## NiCu5 (C2/m), +2% biaxial strain in the (001) plane, other dimensions held
DFT (r2SCAN) results
mean NN distance: 2.527 Å
d_min(Ni–first shell): 2.523 Å
longest Ni bond length in the first coordination shell: 2.567 Å

## ordered Al3Si0.5Ge0.5 (P-6m2), +1.5% uniaxial strain along [1-100]
DFT (PBE) results
average volume per atom: 16.8 Å^3/atom

## In (R-3m)
DFT (PBE) results
calculated energy band gap: 0.00 eV
experimental value: In (I4/mmm): band gap = 0 eV (a metal, no gap)

## AlB2-type WB2 (P6/mmm)
DFT (PBEsol) results
B_0: 341 GPa
experimental value: WB2 (P63/mmc): bulk modulus = 349 GPa (powder, ultrasonic)

## ZnSiN2 (P3m1), -1% uniaxial strain along [0001]
hybrid DFT (HSE06) results
calculated direct gap E_g,dir: 1.864 eV

## CdAuSc2Ge2 (Pmm2)
DFT (PBE) results
remark: doubtful: it includes the strain energy of another functional's geometry
formation enthalpy: -0.47 eV atom⁻¹

## ordered PbZr0.5Ti0.5O3 (Amm2), -1.5% biaxial strain in the (001) plane
DFT (PBE) results
remark: doubtful
unit cell dimension c: 9.473 Å

## Pb3STe2 (Cmcm)
DFT (PBEsol) results
crystal density: 8.121 g cm⁻³
mean NN distance: 3.017 Å
length of lattice vector a: 6.296 Å
lattice constant b: 18.72 Å
unit cell dimension c: 6.306 Å

## gamma-Li3PO4, -2% biaxial strain in the (001) plane
DFT (PBEsol) results
electron effective mass: 0.63 m_e

## MoNbSi4 (Cmme)
DFT (LDA) results
remark: doubtful: it includes the strain energy of another functional's geometry
formation enthalpy: -0.54 eV atom⁻¹

## LiOH (P4/nmm)
PBE+D4 results
average volume per atom: 8.8 Å^3/atom
experimental value: volume = 9.08 Å³/atom (diffraction)

## TiWC2 (P-6m2)
LDA (VWN) results
calculated energy band gap: 0.00 eV